First-principles data

## LiCrS2 (space group P-3m1)
DFT-PBE results
remark: not the ground state
maximum site-projected spin moment: 2.889 μ_B
experiment: ordered moment 2.26 μB (powder, for Cr, neutron diffraction)

## Si2GeO6 (space group C2), -3% biaxial strain in the (001) plane
vdW-DF2 results
energy difference ΔE with respect to the unstrained lattice: 7.358 meV/atom
average in-plane stress (tensile positive): -3.145 GPa

## SnTa4C3Ge2 (space group P3m1)
PET-MAD-S 1.6 (machine-learned potential) results
remark: doubtful: it relaxed to a cell whose proportions differ from the given one's by over 8%
bulk modulus B: 138 GPa

## ordered HfGa0.75Al0.25 (space group Pmmm)
RPBE results
atomic volume: 19.1 A^3/atom

## MgTl2C2 (space group P-3m1)
PET-OMat-S (machine-learned potential) results
lowest zone-center optical phonon frequency (negative if imaginary): 35.58 cm^-1

## LiNbO3 (space group P4/mbm)
DFT-PBE results
remark: doubtful: it includes the strain energy of another functional's geometry
ΔEf: -2.44 eV atom⁻¹
experiment: LiNbO3 (R3c): formation enthalpy -1338 kJ/mol

## InGa2As2Sb (space group P3m1), +1.5% biaxial strain in the (0001) plane
DFT-PBEsol results
remark: doubtful
DOS within ~0.2 eV of EF: 0.033 states/eV per atom

## In2Ga3AlAs6 (space group Cm), +1.5% biaxial strain in the (001) plane
DFT-r2SCAN results
energy difference ΔE with respect to the unstrained lattice: 4.379 meV/atom
average in-plane stress (tensile positive): 1.810 GPa

## ordered InP0.5Sb0.5 (space group R3m), at 4 GPa
DFT-PBE results
relative change in volume ΔV/V0: -7.195 %

## LiOsSi2O6 (space group Fm-3m)
MACE-MPA-0 (machine-learned potential) results
ΔEf: -0.83 eV atom⁻¹

## Be4Se3S (space group P-43m)
PBE+D3(BJ) results
mean high-frequency relative permittivity: 5.831

## ZnSnBr6, 2D slab, +1% biaxial strain in its plane
RPBE+D3 results
electron affinity χ: 5.09 eV

## Li2Co2Ta2O9 (space group P-3c1)
PBE+U results
magnetization M: 0.00 μ_B/atom

## Li2MnCo3O8 (space group R3m)
DFT-PBE results
remark: doubtful
DOS within ~0.4 eV of EF: 0.405 states/eV per atom
spin polarization near the Fermi level: 78.53 %
maximum site-projected spin moment: 3.057 μ_B

## Cs2AgCoF6 (space group Fm-3m)
TPSS results
magnetization M: 0.33 μ_B/atom

## InAl2N3 (space group Cmc21), -1% biaxial strain in the (001) plane
DFT-PBE results
atomic volume: 12.0 A^3/atom